{"formula": "LuTaO4", "sg": "No. 4", "xc": "GGA-PBE", "remark": "doubtful", "reciprocal of the direction-averaged inverse hole effective mass [m₀]": 2.196}
{"formula": "Pb2SnTiO6", "sg": "No. 99", "xc": "GGA-PBEsol", "average volume per atom [Å³ per atom]": 13.2}
{"formula": "TaMoCN", "sg": "No. 160", "xc": "rVV10", "density of states within about 0.2 eV of the Fermi energy [states/eV per atom]": 0.351, "average Fermi velocity [10⁵ m/s]": 5.740}
{"formula": "Sr3CuFe2O6", "sg": "No. 123", "case": "ε_[100] = +2.25%, uniaxial", "xc": "GGA-PBE", "magnetic moment per atom [μ_B/atom]": 0.56}
{"formula": "InGa2PSb2", "sg": "No. 119", "xc": "GGA-PBEsol", "average volume per atom [Å³ per atom]": 27.4}
{"formula": "cubic perovskite BaPbO3", "observed": "BaPbO3 (C2/m): volume = 15.47 Å³/atom (diffraction)", "xc": "PET-OMat-S (machine-learned potential)", "average volume per atom [Å³ per atom]": 16.5}
{"formula": "Ta2O5", "sg": "Pmmn", "case": "-2% biaxial strain in the (100) plane", "xc": "PET-MAD-S 1.6 (machine-learned potential)", "elastic strain energy [meV atom⁻¹]": 14.93, "⟨σ_∥⟩ (tension positive) [GPa]": -9.376}
{"formula": "TaMoN2", "sg": "No. 187", "xc": "GGA-PBE", "density of states within about 0.2 eV of the Fermi energy [states/eV per atom]": 0.529, "average Fermi velocity [10⁵ m/s]": 3.518}
{"formula": "Tm", "sg": "No. 194", "observed": "a = 3.538, c = 5.551 Å (hcp, 298 K), density = 9.33 g/cm³ (298 K, X-ray density)", "xc": "GGA-PBE", "unit-cell parameter a [angstrom]": 3.652, "lattice parameter c [angstrom]": 5.929, "density [g cm⁻³]": 8.192, "average distance from each atom to its closest neighbor [angstrom]": 3.638}
{"formula": "Ba3TaTi2O9", "sg": "No. 123", "case": "(001)-plane biaxial strain: -1%", "xc": "r²SCAN", "average volume per atom [Å³ per atom]": 13.0}
{"formula": "Ga2AlN2As", "sg": "P3m1", "xc": "r²SCAN", "density of states within about 0.2 eV of the Fermi energy [states/eV per atom]": 0.121}
{"formula": "Zr5Ge3", "sg": "No. 193", "case": "ε_[0001] = +3%, uniaxial", "xc": "GGA-PBEsol", "mean ε_trans [%]": -0.454}
{"formula": "rock-salt HfN", "case": "ε_[001] = -2%, uniaxial", "observed": "unstrained HfN (Fm-3m): volume = 11.53 Å³/atom (diffraction)", "xc": "RPBE", "average volume per atom [Å³ per atom]": 11.8}
{"formula": "Na2YS2F", "sg": "No. 65", "xc": "GGA-PBEsol", "remark": "without LO-TO splitting", "highest optical phonon frequency at Γ [1/cm]": 434}
{"formula": "Sn2Si3Ge5", "sg": "I-4m2", "case": "+2.4% biaxial strain in the (001) plane", "xc": "vdW-DF", "⟨σ_∥⟩ (tension positive) [GPa]": 2.080}
{"formula": "ordered Zr2In0.5Al0.5N", "sg": "No. 187", "case": "(0001)-plane biaxial strain: +1%", "xc": "GGA-PBEsol", "unit-cell parameter a [angstrom]": 3.278, "lattice parameter c [angstrom]": 14.42, "density [g cm⁻³]": 6.616, "average distance from each atom to its closest neighbor [angstrom]": 2.452, "minimum first-shell distance around Al [angstrom]": 2.968, "largest Al–ligand distance in the first coordination shell [angstrom]": 3.278}